Simulation summary

brookite titania [Pbca], -1.5% [010] uniaxial strain by PET-OMAD-S+D3(BJ) (machine-learned potential) => cell volume per atom 10.4 A^3/atom [expt.: unstrained TiO2 (Pbca): volume 10.72 Å³/atom (diffraction)]
SmZnSi [P4/nmm] by MACE-MPA-0 (machine-learned potential) => lowest zone-center optical phonon frequency (negative if imaginary) 86.84 1/cm
Ni2AuSn [Fm-3m] by GGA-PBEsol => unit-cell edge length a 6.113 Å, density 12.59 g/cm^3, avg. NN distance rNN 2.647 Å
SnZrSe2Te2, ultrathin sheet by MS2 (remark: doubtful) => density of states N(E) averaged over approximately EF ± 0.2 eV 0.164 states/eV per atom
SnGe2S3 [I4/mmm] by GGA-PBE => cell volume per atom 21.9 A^3/atom
Ge3N2 [R3m] by r²SCAN => density of states N(E) averaged over approximately EF ± 0.2 eV 0.232 states/eV per atom
Pb3Ga5 [C222] by GGA-PBEsol => density of states N(E) averaged over approximately EF ± 0.2 eV 0.436 states/eV per atom
rutile MgF2 [P42/mnm], -3% uniaxial strain along [100] by PBE+D3 => cell volume per atom 11.1 A^3/atom [expt.: unstrained MgF2 (P42/mnm): volume 10.87 Å³/atom (diffraction)]
TiTaW [Imma], -1.2% uniaxial strain along [001] by EAM (force field) => cell volume per atom 18.1 A^3/atom
Ge4SSeTe2 [Pm], -2.4% biaxial strain in the (001) plane, other dimensions held by HSE => calculated band gap 0.39 eV
Al2PSb [P3m1], -1.5% [11-20] uniaxial strain by DFT-LDA (remark: doubtful: the gap is so narrow that the bands may be inverted) => electron effective mass m* 0.17 m_0
InGaAl2O6 [Pm] by r²SCAN => calculated band gap 2.54 eV
Sr2ZrTiO6 [Pmm2] by r²SCAN => calculated band gap 2.86 eV
CuO [P42/mmc] by GGA-PBEsol => unit-cell edge length a 2.895 Å, cell length c 5.090 Å, density 6.192 g/cm^3, avg. NN distance rNN 1.927 Å [expt.: CuO (C2/c): density 6.49 g/cm³]
AuAl5S8 [F-43m] by PET-OMat-S+D3(BJ) (machine-learned potential) => enthalpy of formation -1.04 eV/atom
demicheleite-(Br) (bismuth sulfide bromide) [Pnma], +1.2% [001] uniaxial strain by PBE+D3(BJ) (remark: doubtful) => orientationally averaged effective hole mass (harmonic average) 0.964 m_0
SnSSe [P2/m] by PBE+D3(BJ) => cell volume per atom 24.1 A^3/atom
Ge7C [P3m1] by PET-OMat-S (machine-learned potential) => cell volume per atom 20.9 A^3/atom
ZrV4N5 [Immm], +1.2% [100] uniaxial strain by r²SCAN => longest N–neighbour distance in the first coordination sphere 2.265 Å, mean strain normal to the load axis -0.311 %
HgTe (mercuric telluride) [P3221] by GGA-PBEsol => lowest zone-center optical phonon frequency (negative if imaginary) 20.60 1/cm
ThPt2Ge2 [P4/nmm], +2% (001) biaxial strain by PET-OMat-S (machine-learned potential) => cell volume per atom 19.6 A^3/atom
Pb2SnTiO6 [I4/m] by SCAN => calculated Eg^dir 2.593 eV
TaNiAl2 [I-4m2], uniaxial [001] strain of -4.5%, laterally clamped by GGA-PBE => density of states N(E) averaged over approximately EF ± 0.2 eV 0.749 states/eV per atom, mean Fermi velocity ⟨vF⟩ 3.162 10⁵ m/s, strain energy Es 20.69 meV per atom, applied uniaxial stress (σ > 0 for tension) -10.06 GPa
Cd3BiNAs2 [P-6m2] by GGA-PBE => cell volume per atom 27.5 A^3/atom